ordoñezite (ZnSb2O6) by hybrid DFT (HSE06) → cell parameter a 4.683 Å, c-axis length 9.265 Å [measured: a = 4.67, c = 9.24 Å (ordoñezite)]
orthorhombic YF3 [Pnma] by r²SCAN0 → enthalpy of formation -4.6 eV per atom [measured: formation enthalpy -4.452 eV per atom (at 298 K)]
fcc Ir by rev-vdW-DF2 → volume per atom 14 Å³ per atom [measured: volume 14.15 Å³/atom (diffraction)]
K2CrO4 [No. 62] by PBE0 → highest zone-centre mode frequency (LO/TO splitting included) 1021 cm-1
alpha-Bi2Te3 by LAK → sound velocity, longitudinal 2.38 km s⁻¹, transverse sound speed c_T 1.36 km s⁻¹, Debye temperature θ_D 127 K [measured: longitudinal speed of sound 2600 m/s (bulk reference value), transverse speed of sound 1.55 km/s (polycrystal, 300 K, resonant ultrasound), Debye temperature 155 K (calorimetric, low-temperature limit)]
Hg3Se2Br2 [No. 12], cell and ions relaxed in r2SCAN+rVV10 by r²SCAN0 → calculated band gap 3.2 eV [measured: band gap 2.22 eV (direct)]
NaCl-type YbS by HSEsol (remark: of the electrons alone, at long wavelengths) → refraction index 2.66, birefringence 0.000
hexagonal Na3Sb by HSEsol → cell parameter a 5.299 Å, c-axis length 9.414 Å [measured: a = 5.366 Å (Na3As type)]
perite PbBiO2Cl, based on the r2SCAN crystal structure by hybrid DFT (HSE06) → calculated direct gap E_g^dir 3.10 eV [measured: optical gap 2.45 eV (at an unstated temperature, by diffuse reflectance, on a powder)]
ZnWO4 [P2/c] by PBEsol, at 300 K with vibrations, on the crystal relaxed again in that → volume per atom 11 Å³ per atom [measured: volume 11.07 Å³/atom (293 K, diffraction)]
zinc blende InSb [No. 216] by RPBE (remark: without LO-TO splitting) → highest optical phonon frequency at Γ 158 cm-1 [measured: highest zone-centre phonon 179.5 cm⁻¹ (300 K, THz-TDS and far-FTIR reflectivity)]
InBr3 [C2/m] by DFT-PBEsol → enthalpy of formation -0.8 eV per atom [measured: formation enthalpy -428.8 kJ/mol (at 298 K)]